First-principles data

formula; space group; case; method; average volume per atom [Å^3/atom]; observed
SnSiO4; Cmmm; -1.5% biaxial strain in the (001) plane; PET-MAD-S 1.6 (machine-learned potential); 10; -
Ge1 In2 O7 Si1; #8; biaxially strained by -1.2% in the (010) plane; GGA-PBE; 13; -
hcp Cr; #194; -; GGA-PBEsol; 11; Cr (Im-3m): volume = 11.99 Å³/atom (diffraction)
CdZnS2; P3m1; -3% biaxial strain in the (0001) plane; GGA-PBE; 22; -
MnRuPt3Ni3; P4mm; -; GGA-PBE; 14; -
Hf1 Li8 O6; #148; under 9 GPa; GGA-PBEsol; 8; -
C5 Mo1 Si4; #156; -1.5% uniaxial strain parallel to [0001]; GGA-PBEsol; 11; -
Hf2TaNbC4; Imma; Imma order with 62% unlike pairs; GGA-PBEsol; 12; -
As1 B2 Ga2 N3; #25; under 4 GPa; rVV10; 13; -
O2 Sn1; #154; -; SevenNet-0 (machine-learned potential); 18; O2 Sn1 (P42/mnm): volume = 11.91 Å³/atom (diffraction)
Ta2WGe6; C222; -; GGA-PBE; 16; -
Co1 Ni1 Si2; #4; -; PET-OMAD-S (machine-learned potential); 11; -
monoclinic ZrO2; -; -; rigid-ion Morse (force field); 12; volume = 11.73 Å³/atom (298 K, diffraction)
ordered BaHf0.5Zr0.5O3; #123; -; GGA-PBEsol; 14; -
ordered SrHf0.5Ti0.5O3; #87; biaxially strained by +0.8% in the (110) plane; PET-MAD-S 1.6 (machine-learned potential); 13; -
Al3 O6 Sc1; #146; biaxially strained by -1% in the (0001) plane; GGA-PBEsol; 9; -